Calculated properties

formula, symmetry, functional, calculated smallest direct gap [eV], observed
monoclinic GaAlO3, C2/m, LDA, 3.658, "GaAlO3 (alloy, R-3c): band gap 6.45 eV (film, XPS energy-loss onset)"